Calculated properties

Hf2MoN3 (P-3m1, trigonal)
functional: WC
density of states within about 0.2 eV of the Fermi energy: 0.461 states/eV per atom

TaNb2 (Fmmm, orthorhombic), under biaxial strain of -1.6% in the (001) plane
functional: LAK
density of states within about 0.2 eV of the Fermi energy: 1.310 states/eV per atom
average vF: 4.986 10⁵ m/s

Mg2AuGe (F-43m, cubic), keeping the Mg2CuGe lattice
functional: rSCAN
density of states within about 0.2 eV of the Fermi energy: 0.478 states/eV per atom
average vF: 8.217 10⁵ m/s

PbTiTe3 (R3m, rhombohedral)
functional: DFT-LDA
density of states within about 0.2 eV of the Fermi energy: 0.487 states/eV per atom

LiCaAgAl (F-43m, cubic), under 7.5 GPa
functional: DFT (PBE)
density of states within about 0.2 eV of the Fermi energy: 0.534 states/eV per atom
average vF: 4.697 10⁵ m/s

epsilon-niobium mononitride, initial symmetry P63/mmc, configuration 1
functional: DFT (PBEsol)
density of states within about 0.2 eV of the Fermi energy: 0.679 states/eV per atom

α-elemental tin (Fd-3m, cubic)
functional: r²SCAN+D3(BJ)
density of states within about 0.2 eV of the Fermi energy: 0.025 states/eV per atom

Al2GaBNSb3 (Amm2, orthorhombic)
functional: DFT (PBEsol)
density of states within about 0.2 eV of the Fermi energy: 0.213 states/eV per atom

Co2PtNi (Cmmm, orthorhombic)
functional: r2SCAN meta-GGA
density of states within about 0.2 eV of the Fermi energy: 0.753 states/eV per atom
average vF: 4.127 10⁵ m/s
spin polarization around the Fermi energy: -61.73 %
largest on-site spin moment: 1.987 Bohr magnetons

MgGdFe4 (F-43m, cubic)
functional: DFT (PBEsol)
remark: not the ground state
density of states within about 0.2 eV of the Fermi energy: 1.150 states/eV per atom
spin polarization around the Fermi energy: -29.74 %
largest on-site spin moment: 6.696 Bohr magnetons

Zr4CN3 (Pm-3m), -2.4% biaxial strain in the (001) plane
functional: DFT (PBEsol)
density of states within about 0.2 eV of the Fermi energy: 0.277 states/eV per atom
strain-induced change in total energy: 30.27 meV/atom
half-trace of the in-plane stress tensor (compression negative): -17.82 GPa

Sr2Ga3Al5 (P2, monoclinic), ε = -3.6% along [001], all other strain components zero
functional: TPSS
density of states within about 0.2 eV of the Fermi energy: 0.218 states/eV per atom

RuCrCN (P-6m2), on the lattice of RuMoCN
functional: DFT (PBEsol)
remark: doubtful
density of states within about 0.2 eV of the Fermi energy: 0.727 states/eV per atom

TaSe2, sheet
functional: DFT (PBEsol)
density of states within about 0.2 eV of the Fermi energy: 0.608 states/eV per atom
average in-plane Young's modulus Y2D: 80.79 N/m

B8 FeO (P63/mmc), +4.5% uniaxial strain along [11-20]
functional: r2SCAN meta-GGA
density of states within about 0.2 eV of the Fermi energy: 0.676 states/eV per atom
average vF: 2.128 10⁵ m/s
largest on-site spin moment: 3.517 Bohr magnetons
experiment: FeO (Fm-3m): ordered moment 4.03 μB (for Fe, for the composition Fe₀.₉₉O, at 8 K, by neutron diffraction, on a powder)

IrCu2Al3 (Cmmm, orthorhombic)
functional: DFT (PBEsol)
density of states within about 0.2 eV of the Fermi energy: 0.249 states/eV per atom

GaYN2 (P4/mmm, tetragonal)
functional: WC
remark: doubtful
density of states within about 0.2 eV of the Fermi energy: 0.148 states/eV per atom

In2PSb (P3m1)
functional: DFT (PBEsol)
remark: doubtful
density of states within about 0.2 eV of the Fermi energy: 0.056 states/eV per atom

Nb4TaN5 (C2/m, monoclinic)
functional: DFT (PBEsol)
density of states within about 0.2 eV of the Fermi energy: 0.392 states/eV per atom

TaNbC2 (P-6m2)
functional: DFT (PBEsol)
density of states within about 0.2 eV of the Fermi energy: 0.418 states/eV per atom
average vF: 6.385 10⁵ m/s

hexagonal tungsten monocarbide (P-6m2, hexagonal), under biaxial strain of -1% in the (0001) plane
functional: r2SCAN meta-GGA
density of states within about 0.2 eV of the Fermi energy: 0.123 states/eV per atom
strain-induced change in total energy: 6.111 meV/atom
half-trace of the in-plane stress tensor (compression negative): -9.546 GPa

Ni2CuAg (F-43m), on the lattice of Ni2CuSn
functional: r²SCAN+rVV10
density of states within about 0.2 eV of the Fermi energy: 1.056 states/eV per atom
average vF: 2.248 10⁵ m/s
spin polarization around the Fermi energy: -68.27 %
largest on-site spin moment: 0.559 Bohr magnetons

W2MoN3 (P-6m2, hexagonal), under biaxial strain of +2% in the (0001) plane
functional: AM05
density of states within about 0.2 eV of the Fermi energy: 0.532 states/eV per atom
strain-induced change in total energy: 16.35 meV/atom
half-trace of the in-plane stress tensor (compression negative): 13.16 GPa

CoNiSi4 (P4/mmm), +1.5% uniaxial strain along [100], other dimensions held
functional: DFT (PBE)
density of states within about 0.2 eV of the Fermi energy: 0.204 states/eV per atom
strain-induced change in total energy: 2.429 meV/atom
longitudinal stress in uniaxial tension (+) or compression (−): 4.057 GPa